Simulation summary

Li2ClI (R-3m), (11-20) surface, 6.0 Å film by HSE06 => calculated band-gap energy 4.46 eV
monoclinic RuNiSi$_{2}$ (100) surface (P2$_{1}$), 4.6 Å thick layer by optB88-vdW => calculated band-gap energy 0.00 eV
3R-tungsten disulfide (R3m) by r2SCAN+D3(BJ)-ATM => calculated band-gap energy 1.20 eV [lab value: optical gap 2.07 eV (3R)]
cinnabar-type mercury telluride (10-10) surface, 9.6 Å thick layer by PBE => calculated band-gap energy 0.59 eV [lab value: bulk HgTe (F-43m): band gap 0.0 eV (300 K)]
monoclinic HfTiS$_{2}$Se$_{2}$ (Pm) by LDA => calculated band-gap energy 0.00 eV
rhombohedral germanium selenide (R3m) by optB88-vdW => calculated band-gap energy 0.58 eV [lab value: GeSe (orthorhombic): band gap 1.2 eV (approximate value)]
bcc gold (110) surface, 11.5 Å thick layer by PW91 => calculated band-gap energy 0.00 eV [lab value: bulk Au (Fm-3m): band gap 0 eV (a metal, no gap)]
tetragonal Ca$_{3}$BN$_{3}$ (110) surface (P4/mmm), 5.1 Å thick layer by HSE06@PBE => calculated band-gap energy 1.89 eV
trigonal zinc silicon nitride (11-20) surface (P3m1), 7.7 Å thick layer by PBE => calculated band-gap energy 1.04 eV
indium phosphide (110) surface, 4.2 Å thick layer by HSE06@PBE => calculated band-gap energy 2.38 eV [lab value: bulk InP (cubic (-43m), F-43m): band gap 1.35 eV]
tetragonal TaVTe$_{8}$ (P422) by PBE => calculated band-gap energy 0.00 eV
rhombohedral BaSrNF (11-20) surface (R3m), 5.8 Å thick layer by HSE06@PBE => calculated band-gap energy 1.21 eV